Simulation summary

* In3AlN4 (Pm), -1.5% biaxial strain in the (100) plane: r2SCAN+D4 electron effective mass 0.11 m_0
* full-Heusler Co₂FeSi: PW91 average vF 2.711 10⁵ m/s, highest spin moment of any atom 2.764 μB; vs measured: ordered moment 2.6 μB (L2_1 full Heusler, for Fe, 300 K, XMCD at L2)
* InGaS₃ (Cm), +0.75% biaxial strain parallel to (010): PET-MAD-S 1.6+D3(BJ) (machine-learned potential) cell volume per atom 21 Å³ per atom
* Mg₂CdZnO₄ (P3m1), +2.4% biaxial strain parallel to (112̄0): GGA-PBE a-axis length 3.410 angstrom, unit-cell parameter c 11.16 angstrom, density 4.398 g/cm³, mean nearest-neighbour distance 2.034 angstrom, shortest Cd–neighbor distance in the first coordination shell 2.184 angstrom, distance from cadmium to the furthest atom in its first coordination sphere 2.279 angstrom
* GeBi₂S₂Te₂ (Imm2), 3 GPa: GGA-PBE cell volume per atom 29 Å³ per atom
* alpha-SnSe (Pnma): rev-vdW-DF2 electron effective mass 0.15 m_0
* Ti4Si3Ge (P2/m), +0.5% biaxial strain in the (001) plane: GGA-PBE cell volume per atom 15 Å³ per atom
* Cd₃SeTe₂ (P3̄m1): GGA-PBEsol ΔHf -0.3 eV/atom
* SnGeSi₂O₈ (Pmmm): rSCAN directionally averaged hole effective mass (harmonic mean) 1.440 m_0
* Si₂NbTa₂C₅ (Imm2): r²SCAN cell volume per atom 10 Å³ per atom
* BaSe (Fm3̄m), at the lattice parameters of BaTe: r²SCAN Poisson's ratio νH in the Hill approximation 0.143, speed of sound (longitudinal, polycrystalline) 2.923 km/s, speed of sound (shear waves, polycrystal) 1.887 km/s, Debye characteristic temperature from elastic data 174.6 K
* rutile HfO₂ (P4₂/mnm), starting from the Imma phase: PET-OMAD-S (machine-learned potential) cell volume per atom 12 Å³ per atom; vs measured: HfO2 (P21/c): volume 11.53 Å³/atom (diffraction)
* face-centered cubic Pd: MACE-MPA-0 (machine-learned potential) modulus of rigidity (Hill average) 46.28 GPa, polycrystalline Young's modulus (Hill) 125.1 GPa, c11 170.7 GPa, c12 125.5 GPa, c44 74.47 GPa; vs measured: shear modulus 50 GPa (fcc, 293 K), Young's modulus 117 GPa (cold worked), C11 226 GPa (fcc, single crystal, 298 K), C12 176 GPa (cubic, single crystal), C44 71.73 GPa (cubic, single crystal, 300 K)
* Ge₃N₄ (I4̄3d): HSE calculated band-gap energy 3.1 eV
* CdCl2, sheet, +0.8% biaxial strain in its plane: SevenNet-0 (machine-learned potential) energy difference ΔE with respect to the unstrained lattice 0.648 meV per atom, mean in-plane 2D stress (positive = tensile) 0.287 N/m
* Ti (Fm-3m): optB86b-vdW c44 58.06 GPa
* AlB₃N₄ (P6̄m2), 1 GPa: GW (G₀W₀@PBE) calculated band-gap energy 4.0 eV
* CdZnTe₂ (P3m1): PET-OMat-S+D3(BJ) (machine-learned potential) cell volume per atom 31 Å³ per atom
* TiNbCl₆ (Fm3̄m): SevenNet-0 (machine-learned potential) incompressibility 34 GPa
* Mg₃NiSi₄O₁₂ (C2): PBE+U a-axis length 10.16 angstrom, b lattice parameter 8.820 angstrom, unit-cell parameter c 5.362 angstrom, β (conventional cell) 112.7 °
* CaH₂ (Fm3̄m): GGA-PBEsol density 1.812 g/cm³, mean nearest-neighbour distance 2.322 angstrom, a-axis length 5.363 angstrom, mean H-site bond distance (CN = 4) 2.322 angstrom; vs measured: CaH2 (orthorhombic, Pnma): density 1.9 g/cm³ (calculated from unit cell)
* α-quartz GeO₂: LDA calculated direct band gap 3.467 eV; vs measured: band gap 6.6 eV (hexagonal, quartz type)
* HfMoP₂ (Imm2), -3.6% axial strain in the [100] direction: PET-OMat-S (machine-learned potential) cell volume per atom 16 Å³ per atom
* MgZn₅O₆ (R3), -1.5% biaxial strain parallel to (101̄0): GGA-PBEsol cell volume per atom 12 Å³ per atom